{"compound": "AlPb2NbO6", "space_group": "Pmm2", "system": "N substituting for O (site 4 of 5), 16.7% N", "method": "DFT-PBE", "net spin moment of the cell [μB]": 0.960, "largest spin moment on one atom [μB]": 0.458}
{"compound": "Cd2P3I", "space_group": "C2/c, no. 15", "method": "PBE0@PBE", "calculated band gap [eV]": 2.44, "expt.": "band gap 1.74 eV (powder)"}
{"compound": "Pb4Te3S", "space_group": "Pm-3m", "method": "DFT-PBE", "volume [Å³ per atom]": 33.6}
{"compound": "rutile-type silicon dioxide", "system": "(001)-oriented surface, 5.4 Å thin film", "method": "DFT-PBE", "electron affinity [eV]": 3.75, "expt.": "SiO2 (amorphous): electron affinity 0.9 eV (300 K, approximate)"}
{"compound": "AgBi2S3Br", "space_group": "P21/m", "system": "(010) surface, 10.0 Å film", "method": "rSCAN", "remark": "doubtful: it includes the strain energy of another functional's geometry", "surface energy [J/m²]": 0.41}
{"compound": "Ta4Nb2CN2", "space_group": "C2, no. 5", "method": "DFT-r2SCAN", "density [g/cm³]": 12.94, "mean distance to the nearest neighbour [Å]": 2.164, "lattice constant a [Å]": 5.341, "lattice constant b [Å]": 9.225, "lattice constant c [Å]": 4.946, "β of the conventional cell [°]": 90.06}
{"compound": "Fe3AlH", "space_group": "Pm-3m, no. 221", "system": "neutral Fe-site vacancy (VFe), 40-atom cell, chemical potentials of the pure elements", "method": "DFT-PBEsol", "formation energy [eV]": 1.15}
{"compound": "ilmenite potassium metaantimonate", "system": "(11-20)-oriented surface, 5.5 Å thin film", "method": "DFT-PBEsol", "calculated smallest direct gap [eV]": 2.350}
{"compound": "elemental silver", "system": "thin (0001)-oriented layer, t ≈ 7 Å, outermost Ag atoms replaced with Pd", "method": "r2SCAN+SOC", "work function [eV]": 5.26}
{"compound": "α-yttrium trialuminide", "system": "(0001)-oriented surface, 4.6 Å thin film", "method": "DFT-PBE", "remark": "doubtful: it includes the strain energy of another functional's geometry", "surface energy [J/m²]": 1.21}
{"compound": "GeBi2Te4", "system": "Pb substitutional on Bi (PbBi) in a sheet, biaxial ε_∥ = +1%, doping level 1 in 8", "method": "DFT-PBEsol", "lattice constant a [Å]": 4.336, "height between the outermost atoms [Å]": 10.83, "mean distance from the doped site to its 6 nearest neighbours [Å]": 3.175, "change in area per atom [%]": 0.000}
{"compound": "RhCo", "space_group": "P-6m2, no. 187", "system": "(11-20)-oriented surface, 7.9 Å thin film", "method": "DFT-PBEsol", "density of states within about 0.2 eV of the Fermi level [states/eV per atom]": 1.523, "spin polarisation near the Fermi level [%]": -25.95, "largest spin moment on one atom [μB]": 1.994}
{"compound": "PtNi2", "space_group": "I4/mmm, no. 139", "system": "(110)-oriented surface, 9.3 Å thin film", "method": "EAM (force field)", "surface energy [J/m²]": 2.37}
{"compound": "rhombohedral Sb", "space_group": "R-3m", "system": "(11-20) surface, 10.9 Å film", "method": "MACE-MPA-0 (machine-learned potential)", "surface energy [J/m²]": 0.38}
{"compound": "MoSi4C5", "space_group": "P3m1, no. 156", "method": "rVV10", "density of states within about 0.4 eV of the Fermi level [states/eV per atom]": 0.232}
{"compound": "ZrNi4As2", "space_group": "P42/mnm", "system": "(001) surface, 9.3 Å film", "method": "WC", "calculated band gap [eV]": 0.00}
{"compound": "bismuth oxytelluride", "space_group": "I4/mmm, no. 139", "method": "DFT-PBE", "formation energy [eV per atom]": -0.85}
{"compound": "SrCdBr4", "system": "ultrathin sheet", "method": "DFT-PBE", "ionization energy [eV]": 7.35}
{"compound": "phenacite-type germanium(IV) nitride", "system": "(0001)-oriented surface, 7.7 Å thin film", "method": "DFT-r2SCAN", "ionization energy [eV]": 6.16}
{"compound": "ZrPtSi", "space_group": "Pnma, no. 62", "system": "neutral Pt-on-Zr antisite defect (PtZr), 24-atom cell, chemical potentials of the pure elements", "method": "DFT-r2SCAN", "formation energy [eV]": 2.76}
{"compound": "zinc-blende GaP", "space_group": "F-43m", "system": "Si substituting for Ga, 6.25% Si", "method": "PBE+D3", "calculated widest gap near the Fermi level [eV]": 1.492, "calculated gap between filled and empty levels [eV]": 0.000, "expt.": "undoped GaP (F-43m): band gap 2.26 eV (approximate)"}
{"compound": "Ba2TiNbO6", "space_group": "P4/mmm, no. 123", "system": "neutral O-site vacancy (VO) (next to 2 Nb), 30-atom cell, chemical potentials of the pure elements", "method": "revPBE", "remark": "doubtful: it includes the strain energy of another functional's geometry", "formation energy [eV]": 6.24}
{"compound": "Cu2SiO4", "space_group": "I41/amd, no. 141", "method": "PBE+D3", "remark": "doubtful: it includes the strain energy of another functional's geometry", "formation energy [eV per atom]": -1.42}
{"compound": "TlGaGe2Te2", "space_group": "R3m, no. 160", "system": "neutral Ge-on-Tl antisite defect (GeTl), 24-atom simulation cell", "method": "PBE+D3(BJ)", "calculated gap between filled and empty levels [eV]": 0.000}
{"compound": "RuCoSi2", "space_group": "P21", "system": "(100) surface, 13.7 Å film", "method": "DFT-PBEsol", "surface energy [J/m²]": 2.69}
{"compound": "ScTiN2", "space_group": "P4/mmm, no. 123", "system": "Al substitutional on Sc (AlSc), 1-in-8 replacement", "method": "DFT-r2SCAN", "substitution energy [eV]": 1.89}
{"compound": "Al2In2P2AsSb", "space_group": "Pm, no. 6", "method": "DFT (LDA)", "hole mass (harmonic mean over directions) [m_e]": 0.148, "highest zone-centre vibration of the computed cell [cm⁻¹]": 407.1}
{"compound": "Zn4Se2STe", "space_group": "Pm", "method": "optB88-vdW", "formation energy [eV per atom]": -0.61}
{"compound": "TaVH", "space_group": "Fdd2, no. 43", "system": "(010)-oriented surface, 4.5 Å thin film", "method": "DFT (LDA)", "calculated band gap [eV]": 0.00}
{"compound": "B2 PdCu", "space_group": "Pm-3m, no. 221", "system": "(110)-oriented surface, 8.5 Å thin film", "method": "DFT-PBE", "mean distance to the nearest neighbour [Å]": 2.590, "distance between the film's outermost nuclei [Å]": 6.347, "shortest distance between two atoms [Å]": 2.583}
{"compound": "Pt2S2SeTe", "space_group": "Pm, no. 6", "system": "neutral Se self-interstitial (Se_i), 24-atom cell, chemical potentials of the pure elements", "method": "DFT-r2SCAN", "remark": "doubtful: it includes the strain energy of another functional's geometry", "formation energy [eV]": 3.21}
{"compound": "ordered Sn0.25Ge0.75", "space_group": "P1, no. 1", "system": "neutral Sn-site vacancy (VSn) (next to 1 Ge and 3 Sn), 24-atom simulation cell", "method": "DFT-r2SCAN", "mean outward shift of the defect site's first shell of neighbours [Å]": -0.430, "largest shift of a host atom [Å]": 0.621}